DFT results

PET-OMat-S (machine-learned potential) run on Pt2Si (P-62m) finished: ΔE_f = -0.63 eV atom⁻¹ [measured: Pt2Si (I4/mmm): formation enthalpy -190 kJ/mol (298.15 K, calorimetry)]
DFT-PBE run on MoW2N3 (I4/mmm), at 2 GPa finished: calculated bandgap = 0.00 eV
DFT-PBE run on Sr5Ni17Ge8 (Amm2) finished: volume per atom = 16.0 Å3/atom
MACE-MPA-0 (machine-learned potential) run on InGa3Sb4 (R3m) finished: c44 = 19.79 GPa
DFT (LDA) run on orthorhombic YSc₂Al₂N₅ (Imm2) finished: lowest zone-center optical phonon frequency (negative if imaginary) = -182.7 cm⁻¹
DFT-PBE run on monoclinic GeBiSbTe₄ (P2/m), +3% biaxial strain in the (100) plane finished: volume per atom = 32.0 Å3/atom
GW (G0W0@PBEsol) run on tetragonal CaHfO₂S (P4/mmm) finished: calculated E_g^dir = 4.179 eV
DFT-PBE run on hexagonal Ni₂Cu₂CdGe (P6̄m2) finished: volume per atom = 13.6 Å3/atom
HSE06@PBE run on HgBe3S2Se2 (Pmm2), +1% biaxial strain in the (010) plane finished: calculated E_g^dir = 2.420 eV
MACE-MPA-0 (machine-learned potential) run on hexagonal HfMoN₂ (P6̄), +3% uniaxial strain along [0001] finished: elastic strain energy = 7.503 meV per atom, σ (uniaxial, tension positive) = 6.769 GPa
DFT-PBEsol run on NaLiBa6N2 (P-6m2), +2% biaxial strain in the (0001) plane finished: lattice constant a = 8.422 angstrom, lattice parameter c = 6.833 angstrom, volumetric mass density = 3.489 g/cm³, average nearest-neighbor distance ⟨d_NN⟩ = 3.013 angstrom, shortest Na–X distance (X in the first shell) = 4.223 angstrom, longest Na–neighbour distance in the first coordination sphere = 4.394 angstrom
DFT-PBEsol run on Fe2CoCu (P2/m), +3.6% biaxial strain in the (001) plane finished: calculated bandgap = 0.00 eV
DFT (LDA) run on trigonal Al₂PAs (P3m1), +3% uniaxial strain along [0001] finished: lattice constant a = 3.887 angstrom, lattice parameter c = 19.73 angstrom, volumetric mass density = 3.084 g/cm³, average nearest-neighbor distance ⟨d_NN⟩ = 2.400 angstrom, shortest P–X distance (X in the first shell) = 2.384 angstrom, longest P–neighbour distance in the first coordination sphere = 2.393 angstrom
LDA+SOC run on Ge₂SeTe, two-dimensional structure, +2% uniaxial strain in its plane, at right angles to a shortest lattice vector finished: EA = 3.92 eV
PET-OMat-S (machine-learned potential) run on trigonal MgZnO₂ (P3m1) finished: lowest zone-center optical phonon frequency (negative if imaginary) = 131.7 cm⁻¹
DFT-PBE run on rhombohedral In₆CrO₁₂ (R3̄) finished: calculated E_g^dir = 1.039 eV
DFT-PBE run on h-BN (P63/mmc), -2% biaxial strain in the (0001) plane (remark: doubtful) finished: harmonic average of the effective mass of holes over crystal directions = 1.039 m_e
DFT-PBE run on orthorhombic CdZn₄SSe₄ (Imm2), +2.4% shear strain between [001] and [100] finished: electron effective mass = 0.10 m_e
rigid-ion Morse (force field) run on tetragonal BaSrTi₂O₆ (P4/mmm), +1.5% uniaxial strain along [001], other dimensions held finished: elastic strain energy = 1.957 meV per atom, σ (uniaxial, tension positive) = 3.285 GPa
DFT-PBE run on tetragonal MoNbN₂ (P4/mmm), on the lattice of HfNbN2 finished: net magnetic moment μ = 0.00 μ_B/atom
optB88-vdW run on 1T-TiTe₂, at 2 GPa finished: volume per atom = 26.7 Å3/atom [measured: TiTe2 (P-3m1) at ambient pressure: volume 26.76 Å³/atom (diffraction)]
DFT-PBEsol run on orthorhombic HfTi₃O₈ (C222) finished: volume per atom = 12.0 Å3/atom
HSE06@PBE run on SrLaInO4 (I4mm) finished: calculated E_g^dir = 5.376 eV
DFT-r2SCAN run on orthorhombic MgCd₃Se₄ (Amm2) finished: volume per atom = 28.3 Å3/atom